PBEsol gives Al5Ni4Pt [No. 123] an average volume per atom of 12.2 Å³/atom.

PBEsol predicts that BaAcGaO4 [I4mm] has an E_f of -2.74 eV/atom.

DSH predicts that Al5PAsSb3 [No. 44] (at 2 GPa) has a calculated minimum direct band gap of 1.711 eV.

DD-r2SCANH gives Ga2In3Sc3N8 [No. 10] (+2.4% biaxial strain parallel to (010)) a calculated energy band gap of 2.12 eV.

MS2 gives Ag3PdZr4 [No. 123] a mean density of states in a window of roughly ±0.2 eV centred on E_F of 1.020 states/eV per atom.

PBEsol predicts that CuCs3FrBr3 [No. 38] has an average volume per atom of 47.2 Å³/atom.

r2SCAN gives MoCs2Cl4Br2 [No. 139] a net magnetization of 0.22 μ_B/atom.

rVV10 gives Sn3GeS6Se2 [No. 156] (remark: without LO-TO splitting) a highest optical phonon frequency at Γ of 330 cm^-1.

PET-MAD-S 1.6 (machine-learned potential) gives GaZnTiMg [No. 47] an average volume per atom of 16.1 Å³/atom.

r2SCAN predicts that AlB2-type hafnium diboride has a phonon-limited basal-plane resistivity at 300 K of 4.688 μΩ cm, an e-ph resistivity at 300 K (I ∥ c) of 5.697 μΩ cm, a dimensionless electron–phonon coupling λ_el-ph of 0.134 and a 300 K electron mean free path of 45.81 nm. In experiments on it, the resistivity is 9 μΩ cm (hexagonal) and the resistivity is 10 μΩ cm.

PBEsol predicts that half-Heusler NiLuSb has a lattice parameter a of 6.184 Å, a ρ_calc of 9.983 g/cm³, an average nearest-neighbor distance of 2.678 Å, a d_min(Lu–first shell) of 2.678 Å and a d_max from Lu to its first coordination shell of 2.678 Å. As measured, NiLuSb (F-43m) has a = 6.219 Å (diffraction).

SOGGA gives ZnPdYLa [No. 216] a mean density of states in a window of roughly ±0.2 eV centred on E_F of 0.715 states/eV per atom, an average Fermi velocity of 3.854 10⁵ m/s, a Hill shear modulus of 21.37 GPa, a VRH-averaged elastic modulus E of 58.47 GPa, an elastic constant C11 of 98.90 GPa and an elastic constant C12 of 61.41 GPa.

r2SCAN+D3(BJ)-ATM predicts that GaFrO2 [No. 122] has an average volume per atom of 18.4 Å³/atom.

rVV10 predicts that MoCl6 [No. 148] (at 8 GPa) (remark: without LO-TO splitting) has a highest optical phonon frequency at Γ of 403 cm^-1.

SOGGA predicts that AlCa3O [No. 221] (-1% uniaxial strain parallel to [110]) (remark: doubtful: the k-mesh, or the interpolation on it, may be too coarse) has an average volume per atom of 21.8 Å³/atom.

r2SCAN predicts that TaNbVN3 [P-6] has a mean density of states in a window of roughly ±0.2 eV centred on E_F of 0.228 states/eV per atom, an isotropically averaged Drude plasma energy of 2.703 eV, an ω_p (basal plane) of 2.775 eV, a bare c-axis plasma frequency ω_p,c of 2.553 eV, a ρ × λ (directional average) of 30.17 10⁻¹⁶ Ω m² and an in-plane ρ_0 × λ (⊥ c) of 27.99 10⁻¹⁶ Ω m².